Calculations on LiHf4Zn2Al17 (Cmmm) with r2SCAN yield a G-modulus of 64 GPa and an E-modulus of 158 GPa.
Calculations on Y6IrAl (Pmc21) with r2SCAN yield a K0 of 54 GPa.
Calculations on SrLaGa3O7 (Cmm2) with r2SCAN yield a calculated band gap of 3.98 eV.
Calculations on η-phase (Nb3Ni2Si) with PBEsol yield a K0 of 203 GPa.
With r2SCAN, we obtain for a (10-10)-oriented Y2AuAlO5 surface (P31m) a surface energy γ of 0.93 J m-2.
Calculations on CaPt4O5 (I4/m) with r2SCAN+rVV10 yield an average volume per atom of 14.0 Å^3/atom.
Calculations on In2CrTe4 (C2) with r2SCAN yield a formation energy of -0.36 eV atom⁻¹.
Calculations on SnONH (R3m) with the RPA on parting layers (on PBEsol's orbitals, with r2SCAN+rVV10's spacing and relaxation) yield an E_exf (RPA) of 43.3 meV/Å².
Calculations on L21 Fe2TiSi with HSE06 yield a calculated band gap of 1.93 eV. As measured, Fe2TiSi (full Heusler L2_1, Fm-3m) has a band gap of 0.4 eV (film, 300 K, optical absorption).
Calculations on Cu3TiO4 (C2/m) with HSE06 yield a calculated min. direct gap of 2.33 eV.
With r2SCAN+rVV10, we obtain for Mg2FeRu(P2O7)2 (P-1) an average volume per atom of 11.0 Å^3/atom.
With r2SCAN+rVV10, we obtain for BaSrZnTeO6 (F-43m) a density ρ of 6.61 g/cm3, an energy relative to competing phases of 13 meV/atom and a cohesion energy of 4.83 eV atom⁻¹.
Calculations on Li on the Be site (Li_Be) in antifluorite diberyllium carbide with the study of a defect (r2SCAN+rVV10, against HSE06's band edges) yield a mid-gap defect formation energy in the most favourable chemical-potential limit of 0.47 eV.
With r2SCAN, we obtain for a neutral Rh vacancy (V_Rh) in CsCl-type iron rhodium (rhodium chemical potential at its upper limit) an E_form of 1.73 eV.
Calculations on ErScNi (Pm) with r2SCAN yield an average volume per atom of 20.4 Å^3/atom.
Calculations on Ca2LaGeS4Cl3 (Cmc2_1) with r2SCAN yield a formation energy of -2.06 eV atom⁻¹.